Calculated properties

H4NCl (space group P-43m, cubic) by rVV10 → calculated bandgap energy 4.88 eV
CoSb2-type IrN2, beryllium atom occupying a nitrogen lattice site (site 1 of 2), 1 out of 24 by r2SCAN meta-GGA → substitutional energy 1.58 eV
Ti8Ta2C5 (space group P-1, triclinic), neutral titanium vacancy (site 2 of 4), 30-atom supercell, referenced to the pure elements by vdW-DF2 (remark: doubtful: it includes the strain energy of another functional's geometry) → defect formation energy 3.43 eV
KRb2Tl3I6 (space group C2/m, monoclinic) by r2SCAN meta-GGA → Voigt–Reuss–Hill shear modulus 5.99 GPa, VRH Young's modulus 15.66 GPa, ΔH_mix relative to RbTlI2 (R-3m) and KTlI2 (R-3m) 0.954 meV atom⁻¹, VRH Poisson's ratio 0.308, polycrystalline longitudinal sound velocity 2.137 km s⁻¹, speed of sound (shear waves, polycrystal) 1.125 km s⁻¹
Cs2Se (space group Fdd2, orthorhombic), (010) surface plane, thickness t = 19.2 Å by DFT-LDA (remark: doubtful: it includes the strain energy of another functional's geometry) → surface formation energy 0.13 J/m^2
V2MoPd (space group P4/mmm, tetragonal), (110) surface plane, thickness t = 4.3 Å by vdW-DF3-opt2 → density of states within about 0.2 eV of the Fermi energy 1.261 states/eV per atom
Ca3RhZn3 (space group P-1, triclinic), neutral zinc vacancy (7-fold site), supercell of 28 atoms by HISS → density of states within about 0.4 eV of the Fermi energy 0.462 states/eV per atom
CdZn4O5 (space group Imm2, orthorhombic), arsenic atom occupying an oxygen lattice site (next to 2 Cd and 2 Zn), 1 out of 15 by r2SCAN+D3(BJ)-ATM → net spin magnetisation per cell 1 Bohr magnetons, largest atomic spin magnetic moment 0.321 Bohr magnetons
Sc2TiAs3 (space group I4/mmm, tetragonal) by r2SCAN meta-GGA → mean atomic volume 19.4 A^3/atom
CsAgCl2 (space group Cmcm), (001) surface, 5.5 Å film by HSE06 hybrid DFT → calculated bandgap energy 4.27 eV; vs measured: bulk CsAgCl2 (Cmcm): optical gap 4.17 eV (powder, UV-vis spectrum)
CsCoC4O4 (space group I-4, tetragonal), neutral carbon vacancy, 40-atom supercell, referenced to the pure elements by HSE06 hybrid DFT → defect formation energy 1.26 eV
Zn2In2S5 (space group R3m, rhombohedral), two-dimensional structure, 2 monolayers by rev-vdW-DF2 (remark: doubtful) → work function 7.19 eV
Sr5N2Se2 (space group C2/m, monoclinic) by r2SCAN meta-GGA → effective mass of electrons 0.28 m_0
FePdSb4 (space group P21/c, monoclinic), (001) surface plane, thickness t = 12.8 Å by HSE06 hybrid DFT (remark: doubtful: it includes the strain energy of another functional's geometry) → surface formation energy 0.48 J/m^2
TaMoSe4 (space group Cm, monoclinic), two-dimensional structure, 2 monolayers by rVV10 → work function 5.37 eV
RbBaHgBi (space group F-43m, cubic), neutral antisite mercury on the barium sublattice, supercell of 32 atoms by revM06 → calculated gap between the highest occupied and lowest unoccupied levels 1.710 eV